Simulation summary

With RPBE, we obtain for the (110) surface of WGe2 (I4/mmm) (7.0 Å film) a density of states within about 0.2 eV of the Fermi level of 0.594 states/eV per atom.

Calculations on a monoclinic YGaO₃(001) slab (C2/m) (6.0 Å thick film) with HSE06@PBE yield an electron affinity of 3.84 eV.

With optB88-vdW, we obtain for hexagonal Ta₆In₅ (P6₃/mmc) (remark: doubtful: it includes the strain energy of another functional's geometry) a formation energy of 0.21 eV/atom.

Calculations on Sn substituting for Bi in LuBiAl2O6 (R3) (1 in 4) with LDA yield a net spin moment of the cell of 0.997 μB and a largest spin moment on one atom of 0.262 μB.

Calculations on a NiAs-type PtSb(101̄0) slab (P6₃/mmc) (14.6 Å thick film) with PBE yield a mean distance to the nearest neighbour of 2.754 Å, a distance between the film's outermost nuclei of 13.08 Å and a shortest distance between two atoms of 2.729 Å.

With WC, we obtain for rock-salt YN (Fm-3m) a volume of 14.4 Å³/atom. In the lab, YN (Fm-3m) shows a volume of 14.50 Å³/atom (diffraction).

Calculations on lead on the hafnium site (Pb_Hf) (next to 3 C and 3 N) in trigonal CrHf₂CN₂ (P3m1) (dopant: Pb, 25%) with HSE06 yield a net spin moment of the cell of 4.945 μB and a largest spin moment on one atom of 2.346 μB.

Calculations on double perovskite MgLa₂TiO₆ with MACE-MPA-0 (machine-learned potential) yield a volume of 12.5 Å³/atom. Experiment gives it a volume of 12.10 Å³/atom (diffraction).